| Crystal | Space group | Case | measured | Theory | Remark | Result |
|---|---|---|---|---|---|---|
| LiF | Fm-3m | - | zone-centre TO phonon = 308 cm⁻¹ (rock-salt) | vdW-DF3-opt2 | - | TO phonon at Γ 305 cm⁻¹ |
| RbCuZrSe3 | Cmcm | - | band gap = 0.95 eV (diffuse reflectance) | HSEsol | - | computed least direct gap 0.94 eV |
| B2 ScAl | Pm-3m | - | - | r2SCAN0 | - | volume 19.0 Å³ per atom |
| orthorhombic LaGaO3 | Pnma | - | bulk modulus = 165 GPa (second-order Birch-Murnaghan fit to published V-P data) | r2SCAN, Reuss's bound at 300 K | - | bulk modulus 172 GPa |
| GaNb4S8 | F-43m | - | - | SCAN | - | energy of formation -1.18 eV per atom |
| δ-Er2S3 | - | - | - | revPBE+D3 | - | lattice constant a 10.008 Å; lattice constant b 3.919 Å; lattice constant c 17.286 Å; cell angle β 98.70 degrees |
| xenotime-type LuPO4 | - | - | volume = 11.44 Å³/atom (298 K, diffraction) | r2SCAN0 | - | volume 11.3 Å³ per atom |
| hexagonal Laves phase HfAl2 | - | - | a = 5.241, c = 8.674 Å (powder X-ray diffraction) | HSE06 | - | lattice constant c 8.615 Å |
| ZnSc2S4 thiospinel | - | - | optical gap = 2.1 eV (at 300 K, by optical measurement) | r²SCAN | - | computed band gap 0.93 eV |
| AlCl3 | C2/m | - | - | r2SCAN+rVV10 | - | computed least direct gap 5.86 eV |
| Ta2AlC MAX phase | P6_3/mmc | - | a = 3.08 Å (powder, X-ray diffraction) | PBE+D3 | - | lattice constant a 3.065 Å; lattice constant c 13.833 Å |
| NdPt2 | Fd-3m | - | volume = 18.98 Å³/atom (diffraction) | MACE-MPA-0 (a learned potential that was trained on PBE), at its own relaxed structure and not DFT's | - | volume 19.8 Å³ per atom |
| CdSiP2 chalcopyrite | - | - | a = 5.678 Å | revTPSS | - | lattice constant a 5.703 Å; lattice constant c 10.429 Å |
| TmFeO3 | Pnma | - | - | LDA | 4f moments left out | net moment 0.20 μB per atom |
| KAg2PS4 | I-42m | at the r2SCAN geometry | optical gap = 2.92 eV (at an unstated temperature, from a Tauc plot) | G0W0 from r2SCAN | - | computed band gap 2.53 eV |
| LiTi2O4 spinel | - | - | LiTi2O4 (Fd-3m): highest zone-centre phonon = 625.4 cm⁻¹ (film, 294 K, polarised Raman scattering) | vdW-DF3-opt2 | without LO-TO splitting | top optical phonon 626 cm⁻¹ |